DFT results

| Formula | Symmetry | System | Functional | Remark | Result | measured |
|---|---|---|---|---|---|---|
| CrTi₂SiC₄ | P3m1 | - | SCAN | doubtful: it includes the strain energy of another functional's geometry | heat of formation -0.1 eV per atom | - |
| Sc₆TeSe | Amm2 | - | HISS+SOC | - | calculated E_g 0.0 eV | - |
| monoclinic TbHO₂ | - | - | DFT (PBEsol) | - | largest atomic spin magnetic moment 5.833 μB | ordered moment 8.02 μB (for Tb, at 4.2 K, by neutron diffraction, on a powder) |
| Mg₂Zr₂Mn | I4/mmm | -2% uniaxial strain along [110] | r2SCAN meta-GGA | - | calculated E_g 0.0 eV | - |
| Ba₅Si | P4/mmm | - | HSE06 hybrid DFT | doubtful: it includes the strain energy of another functional's geometry | heat of formation -0.1 eV per atom | - |
| Sc2V3Rh | R-3m | - | r2SCAN meta-GGA | - | mass density 5.854 g/cm³; average distance from each atom to its closest neighbor 2.697 Å; a-axis length 5.060 Å; c-axis lattice parameter 13.26 Å; Sc-site bond length averaged over the 16 nearest neighbours 3.071 Å | - |
| Zn₄SSePo₂ | I-42m | +2% uniaxial strain along [110] | HSE06 hybrid DFT | - | average volume per atom 27 Å^3/atom | - |
| Pt₃FeNi₄ | Pmm2 | - | DFT (PBEsol) | - | speed of sound (longitudinal, polycrystalline) 4.962 km s⁻¹; polycrystalline transverse sound velocity 2.485 km s⁻¹; Debye temperature Θ_D from the average sound velocity 357.8 K | - |
| LiO2Br | P42/ncm | +1.2% biaxial strain in the (001) plane | DFT-LDA | doubtful: it relaxed to a cell whose proportions differ from the given one's by over 8% | average volume per atom 12 Å^3/atom | - |
| Pd₁₂AuSn₃ | P4/mmm | +1% uniaxial strain along [001] | r2SCAN meta-GGA | - | average volume per atom 16 Å^3/atom | - |
| zinc-blende magnesium sulfide | - | - | TASK | - | calculated E_g 5.6 eV | - |
| Ti3NbFe | C2/m | at 6 GPa | OFR2 | - | D(E) averaged from about 0.2 eV below to about 0.2 eV above E_F 0.983 states/eV per atom | - |
| NdSCl | P4/nmm | - | r2SCAN meta-GGA | - | average volume per atom 23 Å^3/atom | - |
| TiTa₂Nb₄ | C2/m | - | r2SCAN meta-GGA | - | D(E) averaged from about 0.2 eV below to about 0.2 eV above E_F 1.360 states/eV per atom | - |
| Ta₃SiC | Cmcm | - | r2SCAN meta-GGA | - | Debye temperature Θ_D from the average sound velocity 432.1 K | - |
| Cr₂Ir | Fd-3m | - | PBEsol+DMFT | - | largest lasting magnetic moment of any d shell in the paramagnetic regime 0.135 μB; largest instantaneous d-electron local moment 1.890 μB; mass enhancement m*/m 1.169 | - |
| V₂Se₅ | Pmmn | - | rVV10 | doubtful: the gap is so narrow that the bands may be crossed or inverted | calculated E_g 0.1 eV | - |
| KGaTe2 | I-42d | - | TM | - | heat of formation -0.7 eV per atom | - |
| Co₂MnPd | P4/nmm | - | r2SCAN meta-GGA | doubtful | heat of formation -0.1 eV per atom | - |
| Pd6SbTe2 | I4mm | at 2.5 GPa | r2SCAN meta-GGA | - | a-axis length 4.086 Å; c-axis lattice parameter 20.21 Å; mass density 9.996 g/cm³; average distance from each atom to its closest neighbor 2.686 Å; min. Pd–1NN distance 2.580 Å; longest Pd bond length in the first coordination shell 2.898 Å | - |
| Pb₄CdS₂Se₃ | R-3m | on the lattice of Pb4MgS2Se3 | HSE12s+SOC | - | calculated E_g 0.4 eV | - |
| SrCaSb | I4/mmm | - | HSE06 hybrid DFT | - | calculated E_g 0.6 eV | - |
| B₆As₅Sb | Pm | - | GFN1-xTB (tight binding) | without LO-TO splitting | highest optical phonon frequency at Γ 741 cm^-1 | - |
| kesterite Cu2ZnSnSe4 | I-4 | +2.25% biaxial strain in the (110) plane, other dimensions held | HSE06 hybrid DFT | - | calculated direct gap E_g,dir 0.659 eV | unstrained Cu2ZnSnSe4 (kesterite, I-4): band gap 1.0 eV (approximate value) |
| CaBi₂TiO₆ | R3 | at 16 GPa | DFT (PBEsol) | - | conduction-band effective mass 0.99 m_0 | - |
| Sr₂CaBN₃ | P4/mmm | - | HSE06 hybrid DFT | - | calculated direct gap E_g,dir 1.716 eV | - |
| 1T-vanadium diselenide | - | at 1 GPa | DFT-LDA | - | D(E) averaged from about 0.2 eV below to about 0.2 eV above E_F 0.805 states/eV per atom; average v_F 2.805 10⁵ m/s; near-E_F spin polarization 0.21 %; largest atomic spin magnetic moment 0.360 μB | - |
| ZnGa₄As₄S | R3m | - | WC | doubtful: it includes the strain energy of another functional's geometry | heat of formation -0.4 eV per atom | - |
| Ti₂MnRh₂AuGa₂ | P-4m2 | - | DFT (PBEsol) | - | D(E) averaged from about 0.2 eV below to about 0.2 eV above E_F 0.535 states/eV per atom | - |
| MnIn | P4/mmm | - | HSE06 hybrid DFT | - | average volume per atom 20 Å^3/atom | - |
| WMo₂Se₂Te₄ | P3m1 | - | SCAN | - | calculated E_g 0.5 eV | - |
| GaBr₂I | P6₃/mmc | - | MVS | - | hole eff. mass (directional harmonic avg.) 1.225 m_0 | - |